Computed values

formula, symmetry, system, theory, remark, result, observed
C₈H₁₂S₄, P-1, -, DFT (LDA), -, calculated minimum vertical band gap 1.341 eV, -
GaInS₃, Cmc2₁, -, HSE06+D3(BJ), -, calculated band gap 2.8 eV, GaInS3 (P61): band gap = 2.73 eV (imaging spectroscopic ellipsometry)
EuLi₂GeS₄, I-42m, "ε_biax = +1.5% in the (100) plane, all other strains zero", DFT (PBEsol), -, net magnetization 0.9 Bohr magnetons per atom, -
Rh₃W, P6₃/mmc, -, DFT (r2SCAN), doubtful: two programs disagree under PBEsol, index of refraction at 589 nm 5.669; extinction coefficient κ (λ = 193 nm) 2.562, -
CdZnO2, Pmmn, -, MACE-MPA-0 (machine-learned potential), -, heat of formation -1.3 eV/atom, -
LuAlB2O6, R-3, +1.6% biaxial strain in the (0001) plane, MACE-MPA-0 (machine-learned potential), -, E_strained − E_unstrained 6.567 meV per atom; half-trace of the in-plane stress tensor (compression negative) 6.756 GPa, -
AlW₂Ta, Fm-3m, -, PET-OMat-S (machine-learned potential), -, volume per atom 16 A^3/atom, -
RhNiCuAl2, P3m1, at 3 GPa, DFT (LDA), -, density of states N(E) averaged over approximately EF ± 0.2 eV 0.465 states/eV per atom, -
ZrNi4Sb, F-43m, "+2.4% biaxial strain in the (001) plane, other dimensions held", hybrid DFT (HSE06), -, net magnetization 0.2 Bohr magnetons per atom, -
Sr2WAgO6, C2/m, +2.4% uniaxial strain along [001], DFT (r2SCAN), -, volume per atom 14 A^3/atom, -
Mg₂SeS, P-4m2, -2% uniaxial deformation along [100], hybrid DFT (HSE06), doubtful, hole effective mass mh* harmonically averaged over directions 0.617 m_0, -
Y2Pt4InGa, P-3m1, -, PET-OMat-S (machine-learned potential), -, volume per atom 20 A^3/atom, -
GaVO₄ (gallium vanadate), C2/m, -, DFT (PBEsol), -, heat of formation -2.2 eV/atom, -
Co₂FeS₄, C2/m, -, DFT (r2SCAN), doubtful: it relaxed to a cell whose proportions differ from the given one's by over 8%, heat of formation -0.5 eV/atom, -
ScTaRu, Pmmm, on the lattice of HfScRu, r²SCAN-L, -, density of states N(E) averaged over approximately EF ± 0.4 eV 0.798 states/eV per atom, -
NiSi (nickel monosilicide), C2/m, -, BEEF-vdW, -, calculated band gap 0.0 eV, "NiSi (Pnma): band gap = 0 eV (a metal, no gap)"
As₃N₅, C2/c, at p = 10 GPa, DFT (r2SCAN), doubtful: the cell's symmetry or starting geometry may have kept it from a lower structure, volume per atom 12 A^3/atom, -
MnRaSO₆, P312, at p = 6 GPa, BEEF-vdW, -, net magnetization 0.3 Bohr magnetons per atom, -
Sn₃CuO₄, P4mm, "ε_biax = +2% in the (001) plane, all other strains zero", r²SCAN+rVV10, -, density of states N(E) averaged over approximately EF ± 0.4 eV 0.224 states/eV per atom; E_strained − E_unstrained 8.612 meV per atom; half-trace of the in-plane stress tensor (compression negative) 4.363 GPa, -
CrTi₃N₄, R-3m, -, DFT (PBEsol), -, net magnetization 0.3 Bohr magnetons per atom, -
Ga₃AlS₄Br₄, Cm, -, DFT (LDA), -, volume per atom 24 A^3/atom, -
CuNa₅N₂, I4/mmm, +0.5% uniaxial deformation along [001], MACE-MPA-0 (machine-learned potential), -, E_strained − E_unstrained 0.157 meV per atom; uniaxial stress (tension positive) 0.425 GPa, -
Cu₃NiCo₄, R-3m, (10-10) plane strained biaxially by +0.5%, DFT (PBEsol), -, net magnetization 0.9 Bohr magnetons per atom, -
BiPd₃, I4/mmm, -, DFT (r2SCAN), -, mass density 12.68 g/cc; ⟨dNN⟩ 2.899 Å; unit-cell parameter a 4.117 Å; cell length c 8.168 Å; Pd-site bond length averaged over the 12 nearest neighbours 2.903 Å, -